First-principles data

* Zr2TiGeO8 (I-4), Ga substituting for Ge, 1 in 4: r2SCAN energy of substitution 1.8 eV
* ordered Hf0.5Ti0.5NbO4 (Pm): SOGGA density of states within about 0.4 eV of the Fermi energy 0.236 states/eV per atom
* Li4O5Se (C2/c): HSE06 min. internuclear distance 1.704 Å
* ordered PtSSe0.5Te0.5 (P21/m), Cl_S (site 1 of 2), 1 out of 8: rev-vdW-DF2 density of states within about 0.4 eV of the Fermi energy 0.347 states/eV per atom
* AlGeP (P3m1), (11-20) facet, d_slab = 9.8 Å: LDA ionisation energy 5.1 eV
* CaO6Pb2Ru (P21/c): PBEsol total magnetic moment per atom 0.1 μB per atom
* Rh3Ti5 (P63/mcm), neutral V_Rh, 32-site supercell, μ_Ti at the Ti-rich limit: HSE06 (remark: doubtful: it includes the strain energy of another functional's geometry) defect formation enthalpy ΔHf 1.4 eV
* Al2PtSr (R-3m), (10-10) facet, d_slab = 9.9 Å: LDA (remark: doubtful: it includes the strain energy of another functional's geometry) surface energy σ 1.4 J m⁻²
* AlFeGe (I4mm), neutral Ge_Fe, simulation box of 27 atoms: PBEsol+DMFT maximum dynamically screened moment of a d shell in the paramagnetic state 0.845 μB, maximum instantaneous local moment of a d shell 1.800 μB
* Mo6Ni7 (R-3m), (10-11) facet, d_slab = 4.0 Å: HSEsol (remark: doubtful: it includes the strain energy of another functional's geometry) surface energy σ 2.9 J m⁻²
* GaN3Y4 (P63/mmc): r²SCAN+D3(BJ) density of states within about 0.4 eV of the Fermi energy 0.238 states/eV per atom
* Ca2La2Ir (P2/m), Pt substituting for Ir, 1 in 6: r2SCAN unit cell dimension a 5.624 Å, unit-cell parameter b 5.624 Å, lattice parameter c 5.895 Å, mean dopant–neighbour distance over the 6 closest atoms 2.906 Å, per-atom volume change ΔV/V0 0.664 %
* Sc2AuAl3 (P63/mmc), (10-10) surface, 9.3 Å film: BEEF-vdW work function Φ 3.8 eV
* Ba2Se3 (Cmc21), neutral V_Ba, 30-site supercell, μ_Se at the Se-rich limit: PBEsol defect formation enthalpy ΔHf 0.4 eV
* BiGaGe2 (I-42d), (110) facet, d_slab = 4.2 Å: r²SCAN+SOC density of states within about 0.2 eV of the Fermi energy 0.306 states/eV per atom
* 1T-platinum ditelluride, Nb_Pt, x_Nb = 16.7%: PBEsol (remark: doubtful: it relaxed to a cell whose proportions differ from the given one's by over 8%) density of states within about 0.4 eV of the Fermi energy 0.407 states/eV per atom
* NNb3Si (Cmcm), neutral B_i, 30-atom cell, chemical potentials of the pure elements: PET-OMat-S (machine-learned potential) defect formation enthalpy ΔHf 1.7 eV
* Ruddlesden–Popper Sr3Ti2O7 (I4/mmm): ωB97X calculated largest energy gap near the Fermi level 8.582 eV, calculated energy gap between occupied and unoccupied states 8.582 eV; vs observed: optical gap 3.22 eV (taken as an indirect gap, at an unstated temperature, by photocurrent spectroscopy)
* cobalt thiophosphate (C2/m): r²SCAN+rVV10 (remark: doubtful: the cells may differ in a second way, such as a distortion that only some of them made, so their differences needn't come from the stated change) calculated electronic band gap 0.0 eV
* CoFe5Pt4 (Pmmm): PET-OMat-S (machine-learned potential) lowest zone-center optical phonon frequency (negative if imaginary) 42.88 1/cm
* Mo3Ta2 (R-3m), (0001) facet, d_slab = 18.5 Å: HSE12s calculated electronic band gap 0.0 eV
* Zr5Zn (P4/mmm), (110) surface, 6.7 Å film: HSE06 work function Φ 3.9 eV
* Co2Mn3 (C2/m), (001) facet, d_slab = 11.6 Å: PBEsol (remark: doubtful) density of states within about 0.2 eV of the Fermi energy 1.327 states/eV per atom, spin polarization ratio near the Fermi energy -3.33 %, maximum spin magnetic moment on a single atom 2.181 μB
* beryllium diphosphide (C2/c), Sb_P (site 2 of 5), x_Sb = 6.25%: PBEsol+D3(BJ) calculated largest energy gap near the Fermi level 0.625 eV, calculated energy gap between occupied and unoccupied states 0.625 eV
* ordered Ta0.375Nb0.625As0.375P0.625 (P1), S_P (next to 6 Nb), 1 out of 10: PBEsol density of states within about 0.4 eV of the Fermi energy 0.271 states/eV per atom
* CrNi5 (P-62m), Al_Ni (next to 3 Cr and 9 Ni), 1 out of 30: PBEsol density of states within about 0.4 eV of the Fermi energy 1.490 states/eV per atom, total magnetic moment per cell 0.001 μB, maximum spin magnetic moment on a single atom 0.000 μB
* Al2Pd (Fm-3m), Ti_Al, 1 out of 32: r²SCAN+D3(BJ) (remark: doubtful) energy of substitution 0.8 eV
* Ga4LaRhSi2 (P4/mmm): PBEsol mean atomic volume 18 Å3/atom
* TaPd2Cu (P4/mmm), (110) surface, 8.0 Å film: MACE-MPA-0 (machine-learned potential) surface energy σ 1.8 J m⁻²
* UPTe (I4/mmm), (100) surface, 4.0 Å film: HISS density of states within about 0.2 eV of the Fermi energy 0.222 states/eV per atom, spin polarization ratio near the Fermi energy 75.77 %, maximum spin magnetic moment on a single atom 2.334 μB
* Mg3Pd (P63/mmc), (11-20) facet, d_slab = 11.5 Å: PBEsol surface energy σ 1.0 J m⁻²
* CuSbTi (I4/mmm), (001) facet, d_slab = 6.7 Å: PBEsol density of states within about 0.2 eV of the Fermi energy 0.892 states/eV per atom